| Crystal | Space group | Case | Theory | Remark | Result | measured |
|---|---|---|---|---|---|---|
| wolframite-type ScTaO4 | - | -0.5% strain applied along the [100] axis | DFT-PBE | - | V/N 11.9 A^3/atom | - |
| alpha-Ti | P63/mmc | +1.6% biaxial strain in the (0001) plane | DFT (LDA) | - | electronic density of states near the Fermi level (within about 0.2 eV) 1.068 states/eV per atom; E_strain 5.452 meV/atom; average in-plane normal stress (+ tensile, − compressive) 3.285 GPa | - |
| orthorhombic SiS2 | Ibam | +2.4% equibiaxial strain in (001) | r2SCAN+D4 | - | V/N 25.8 A^3/atom | unstrained SiS2 (Ibam): volume 24.65 Å³/atom (diffraction) |
| TiGeC2 | P63mc | - | DFT-PBEsol | doubtful | electron effective mass 0.45 m0 | - |
| AlAg | R-3m | in the AlCu lattice | SevenNet-0 (machine-learned potential) | - | lowest zone-centre optic mode frequency (negative when imaginary) 179.1 cm⁻¹ | - |
| Na6CoSi2O8 | P-1 | - | DFT-r2SCAN | - | magnetic moment per atom 0.18 μ_B/atom | - |
| InPO4 | I41/amd | - | DFT-PBEsol | - | electron effective mass 0.34 m0 | - |
| ordered Mg0.75Zn0.25O | R-3m | -2.25% equibiaxial strain in (10-10) | PET-OMat-S+D3(BJ) (machine-learned potential) | - | E_strain 11.19 meV/atom; average in-plane normal stress (+ tensile, − compressive) -8.680 GPa | - |
| Cs2LiGaH4F2 | C2/m | -1% strain applied along the [001] axis | PET-MAD-S 1.6 (machine-learned potential) | - | E_strain 0.297 meV/atom; uniaxial normal stress (compression negative) -0.561 GPa | - |
| SrTiO2Se | Pmm2 | - | SevenNet-0 (machine-learned potential) | doubtful: it relaxed to a cell whose proportions differ from the given one's by over 8% | V/N 18.2 A^3/atom | - |
| Be2Cd2Se3Te | Pmm2 | - | GLLB-SC | doubtful | directionally averaged hole effective mass (harmonic mean) 0.557 m0 | - |
| w-BN | P63mc | +1.5% strain applied along the [0001] axis | DFT-r2SCAN | - | lowest zone-centre optic mode frequency (negative when imaginary) 484.2 cm⁻¹; average ε_∞ 4.489 | unstrained BN (cubic): electronic permittivity 4.5 (polycrystal, 298 K, hot-pressed compact of crystallites, infrared reflectivity oscillator analysis) |
| Ge4SSe3 | Pm | +3.6% biaxial strain in the (001) plane, other dimensions held | rev-vdW-DF2 | - | average distance from each atom to its closest neighbor 2.545 Å; minimum first-shell distance around Se 2.573 Å; longest Se–X distance (X = first-shell neighbor) 2.638 Å | - |
| AlGa3P3As | Cm | - | DFT-r2SCAN | - | length of lattice vector a 12.92 Å; cell length b 3.896 Å; cell length c 6.750 Å; density 4.009 g/cc; average distance from each atom to its closest neighbor 2.371 Å; conventional unit-cell parameter β 100.0 deg | - |
| In2AlAsSb2 | P3m1 | +0.8% equibiaxial strain in (0001) | DFT-PBE | - | V/N 32.3 A^3/atom | - |
| InAl2As3 | P3m1 | in the InAl2Sb3 lattice | PET-MAD-S 1.6 (machine-learned potential) | - | second-order elastic constant C44 25.95 GPa; Hill-averaged Poisson ratio 0.053; polycrystalline longitudinal elastic wave velocity v_l 4.087 km/s; transverse wave speed c_T in a polycrystalline solid 2.807 km/s; elastic Debye temperature θ_D 288.9 K | - |
| Cu3In2ScO6 | P-3m1 | in the Cu3In2AlO6 lattice | DFT-PBEsol | - | average distance from each atom to its closest neighbor 1.882 Å; mean bond length between the Sc site and its 6 nearest neighbours 2.082 Å | - |
| WReO6 | P4/mmm | -2.4% equibiaxial strain in (001) | DFT-PBE | - | length of lattice vector a 3.708 Å; cell length c 7.631 Å; density 7.375 g/cc; average distance from each atom to its closest neighbor 1.861 Å; longest O–X distance (X = first-shell neighbor) 1.936 Å; relative change in the (001) interplanar spacing 0.380 % | - |
| Ni | Fm-3m | - | WC | - | electronic density of states near the Fermi level (within about 0.2 eV) 1.631 states/eV per atom; mean magnitude of the group velocity on the Fermi surface 2.923 10⁵ m/s; degree of spin polarisation around E_F -79.60 %; largest single-site spin moment (m_max) 0.668 μ_B | ordered moment 0.62 μB (for Ni, neutron scattering) |
| Li4Fe3NiO8 | R-3m | -3.6% equibiaxial strain in (0001) | revTPSS | - | magnetic moment per atom 0.31 μ_B/atom | - |
| MgCdZnO3 | P3m1 | - | DFT-PBEsol | doubtful | directionally averaged hole effective mass (harmonic mean) 1.072 m0 | - |
| LaTiNO2 | Pmma | - | DFT-PBE | doubtful: it includes the strain energy of another functional's geometry | total energy with respect to the Imma structure -13.43 meV/atom | - |
| CoSi2 | P6/mmm | at 4 gigapascals | DFT-PBEsol | - | V/N 11.9 A^3/atom | CoSi2 (Fm-3m) at ambient pressure: volume 12.87 Å³/atom (diffraction) |
| BiSbSe3 | R3m | +1% equibiaxial strain in (0001) | PET-OMAD-S+D3(BJ) (machine-learned potential) | - | V/N 25.9 A^3/atom | - |
| WNi | P4/mmm | -0.8% equibiaxial strain in (001) | rSCAN | - | electronic density of states near the Fermi level (within about 0.2 eV) 0.881 states/eV per atom; mean magnitude of the group velocity on the Fermi surface 4.418 10⁵ m/s; E_strain 1.959 meV/atom; average in-plane normal stress (+ tensile, − compressive) -2.524 GPa | - |
| 1T-PtSe2 | P-3m1 | +1% equibiaxial strain in (0001) | PBE+D3(BJ) | - | V/N 19.9 A^3/atom | unstrained PtSe2 (P-3m1): volume 20.18 Å³/atom (diffraction) |
| anatase TiO2 | I41/amd | -1.2% strain applied along the [001] axis | GFN1-xTB (tight binding) | without LO-TO splitting | highest phonon wavenumber at q = 0 (without LO–TO splitting) 532 cm⁻¹ | unstrained TiO2 (anatase, I41/amd): highest zone-centre phonon 639 cm⁻¹ (powder, Raman) |
| ordered Cd0.8Hg0.2S | P3m1 | P3m1 ordering, 10% unlike pairs | DFT-PBEsol | - | formation energy from the elements -0.53 eV per atom | - |
| GaScO3 | R-3 | in the GaAlO3 lattice | DFT-PBEsol | - | average distance from each atom to its closest neighbor 1.869 Å; mean bond length between the Sc site and its 6 nearest neighbours 2.019 Å | - |
| Co2NiMn | I4/mmm | - | rSCAN | doubtful: it includes the strain energy of another functional's geometry | formation energy from the elements -0.03 eV per atom | - |
| ordered Sn0.25Si0.25Ge0.5 | P-4m2 | - | rSCAN | - | V/N 24.9 A^3/atom | - |
| ordered Ga1.5Al0.5O3 | Cm | at 2 gigapascals | SevenNet-0 (machine-learned potential) | - | V/N 10.5 A^3/atom | - |